Calculated properties

[r2SCAN+D4] tetragonal ZrNCl (zirconium nitride chloride) (#129): volume per atom = 23.3 Å³/atom [lab value: ZrNCl (R-3m): volume 17.29 Å³/atom (diffraction)]